formula, space group, system, theory, remark, result, lab value
AlInO3, R32, -, mTASK, doubtful, m_h* (harmonic average over directions) 1.258 m0, -
B2O4SSeY2, Cm, -, r2SCAN, doubtful, m_h* (harmonic average over directions) 0.821 m0, -
As5Ga3In2, I-4m2, with the lattice vectors of In2Ga3Sb5, PBEsol, -, lowest optical-branch frequency at the BZ center (negative for an imaginary mode) 44.87 1/cm, -
NaAlAsH, P63mc, -, PBEsol, -, electron band mass 0.33 m0, -
F6KLiPd, P312, -, SevenNet-0 (machine-learned potential), without LO-TO splitting, highest optical phonon frequency at Γ 584 1/cm, -
alpha-bismuth telluride, -, "ε_[1-100] = -3.6%, uniaxial", HISS, -, calculated energy band gap 0.94 eV, unstrained Bi2Te3 (R-3m): band gap 0.15 eV (300 K)
CaO6Sc2Zr, R-3, -, PBEsol, -, "lowest optical-branch frequency at the BZ center (negative for an imaginary mode) 136.9 1/cm; relative permittivity ε_r (electronic contribution, averaged over directions) 3.986; orientationally averaged refractive index in the long-wavelength limit 1.997; double refraction (n_e − n_o) -0.321", -
Cd2S3Te2Zn3, Cm, -, DD-r2SCANH, -, calculated energy band gap 1.85 eV, -
Bi2OSe2, C2/m, -, LDA, doubtful: it includes the strain energy of another functional's geometry, formation energy -0.69 eV atom⁻¹, -
Cd3SeTe2, Imm2, -, r2SCAN, -, calculated minimum direct band gap 0.992 eV, -
RbSbZn, P63/mmc, -, LDA, doubtful: it includes the strain energy of another functional's geometry, formation energy -0.37 eV atom⁻¹, -
Hf2PdSi2, Immm, P = 4.5 GPa, HSE06, -, calculated energy band gap 0.00 eV, -
tantalum pentoxide, Pmmn, -, HSE06+D3(BJ), -, calculated energy band gap 3.79 eV, Ta2O5 (phase not stated): band gap 4.0 eV (n-type)
CaGa2SiN4, I-42m, at 12 GPa, HSE06, -, calculated minimum direct band gap 3.647 eV, -
MnAu2Ga, Fm-3m, +1.2% uniaxial strain along [110], HISS, -, calculated energy band gap 0.00 eV, -
tantalum diboride, Pmmn, -, r2SCAN, -, cell volume per atom 10.5 Å³ per atom, TaB2 (P6/mmm): volume 8.81 Å³/atom (diffraction)
PdW8, I4/mmm, -, EAM (force field), -, C44 145.7 GPa; ν_VRH 0.289; polycrystalline longitudinal sound velocity 5.062 km s⁻¹; transverse wave speed c_T in a polycrystalline solid 2.759 km s⁻¹; Debye temperature derived from elastic moduli 362.9 K, -
Al4As4InSb, R3m, (11-20)-plane biaxial strain: +1%, PET-OMAD-S (machine-learned potential), -, cell volume per atom 25.4 Å³ per atom, -
LiLa2CuO2S2, P-4m2, "+1.6% biaxial strain in the (100) plane, other dimensions held", r2SCAN+D4, -, static relative permittivity 20.4, -
Pt5Rh, P4/mmm, -, PET-OMat-S (machine-learned potential), -, C44 82.86 GPa; ν_VRH 0.379; polycrystalline longitudinal sound velocity 4.073 km s⁻¹; transverse wave speed c_T in a polycrystalline solid 1.799 km s⁻¹; Debye temperature derived from elastic moduli 243.2 K, -
CoMo6W, C2/m, -, HSE06, not the ground state, calculated energy band gap 0.00 eV, -
AlAsGa3Sb3, P3m1, "ε_[11-20] = -1%, uniaxial", LDA, -, cell volume per atom 26.4 Å³ per atom, -
MgZn3Zr4Rh4, I4mm, -, MACE-MPA-0 (machine-learned potential), -, compression modulus 125 GPa, -
silver oxide, Fm-3m, -, MS-PBEl, -, cell volume per atom 15.9 Å³ per atom, Ag2O (Pn-3m): volume 17.98 Å³/atom (diffraction)